Simulation summary

Crystal & Space group & Case & Theory & Result & measured \\
\hline
monoclinic Be$_2$Ge$_2$P$_3$As & C2, No. 5 & - & DD-r2SCANH & calculated smallest direct gap 1.889 eV & - \\
Na2TlBiI4Br2 & P1 & - & optB88-vdW & calculated smallest direct gap 2.476 eV & - \\
RbKBr2F2 & Cmcm & -1.5% biaxial strain in the (100) plane & hybrid DFT (HSE06) & calculated smallest direct gap 3.556 eV & - \\
rhombohedral strontium hafnium oxide & R-3c, No. 167 & - & DD-RSH-CAM & calculated smallest direct gap 7.208 eV & SrHfO3 (Pnma): band gap = 6.1 eV (film, spectroscopic ellipsometry) \\
rhombohedral Al$_7$P$_5$As$_2$ & R3m, No. 160 & - & HSE03 & calculated smallest direct gap 2.785 eV & - \\
rhombohedral Cd$_4$ZnSTe$_4$ & R3m, No. 160 & (11-20) biaxial strain, ε$_∥$ = -1.5%, ε$_⊥$ = 0 & r2SCAN0 & calculated smallest direct gap 2.102 eV; energy relative to the unstrained cell 5.006 meV/atom; mean in-plane stress, positive in tension -1.749 GPa & - \\
trigonal dipotassium hexafluorozirconate & P-31m, No. 162 & - & hybrid DFT (HSE06) & calculated smallest direct gap 9.262 eV; shear modulus (Hill average) 13.68 GPa; Young's modulus (Hill average) 35.67 GPa; elastic constant C11 47.03 GPa; elastic constant C12 21.83 GPa; elastic constant C13 23.57 GPa & - \\
rhombohedral LiCuHfBr$_6$ & R3, No. 146 & - & DD-PBE0 & calculated smallest direct gap 4.200 eV & - \\
rhombohedral Rb$_2$AuF & R-3m, No. 166 & - & DD-RSH-CAM & calculated smallest direct gap 4.045 eV & - \\
orthorhombic dicalcium stannate & Pbam, No. 55 & biaxially strained by -3% in the (001) plane & HISS & calculated smallest direct gap 5.736 eV; energy relative to the unstrained cell 21.44 meV/atom; mean in-plane stress, positive in tension -9.172 GPa & unstrained Ca2SnO4 (Pbam): band gap = 5.05 eV \\
rhombohedral CsClF$_6$ & R-3m, No. 166 & - & hybrid DFT (HSE06) & calculated smallest direct gap 4.741 eV & - \\
Na2GeMoN4 & I-4 & - & hybrid DFT (HSE06) & calculated smallest direct gap 3.078 eV & - \\
CsZn₂BO₃Cl₂ & R32 & (0001) in-plane biaxial strain of -0.5% & RS-DDH & calculated smallest direct gap 8.097 eV & - \\
Ca2InSbO6 & C2/m & - & Hartree-Fock+SOC & calculated smallest direct gap 12.81 eV & Ca2InSbO6 (P21/c): band gap = 4.5 eV (powder, diffuse reflectance) \\
orthorhombic In$_2$Al$_3$As$_3$P$_2$ & Imm2, No. 44 & external pressure of 2 GPa & DFT (r2SCAN) & calculated smallest direct gap 1.602 eV & - \\
tetragonal InGaB$_2$N$_4$ & I-42m, No. 121 & under uniaxial strain of +1.6% in the [001] direction & TASK & calculated smallest direct gap 2.668 eV & - \\
monoclinic ZrTi$_2$S$_2$Se$_4$ & C2/m, No. 12 & - & hybrid DFT (HSE06) & calculated smallest direct gap 0.752 eV & - \\
hexagonal WMo$_3$S$_8$ & P-6m2, No. 187 & - & LDA (VWN) & calculated smallest direct gap 1.513 eV & - \\
orthorhombic LiZrNO & Pmmn, No. 59 & - & TPSSh & calculated smallest direct gap 2.580 eV & - \\
trigonal B$_6$P$_2$AsSb$_3$ & P3m1, No. 156 & - & PBEsol+D3(BJ) & calculated smallest direct gap 0.740 eV & - \\
triclinic BaAuO$_4$ & P-1, No. 2 & lattice parameters set to BaCuO$_4$ values & hybrid DFT (HSE06) & calculated smallest direct gap 2.225 eV & - \\
cubic KMgRhH$_6$ & F-43m, No. 216 & - & r2SCAN+SOC & calculated smallest direct gap 3.488 eV & - \\
MgCd5Se6 & C222 & - & DFT (r2SCAN) & calculated smallest direct gap 1.383 eV & - \\
B2GaAl2N5 & I-4m2 & - & HISS & calculated smallest direct gap 5.160 eV & - \\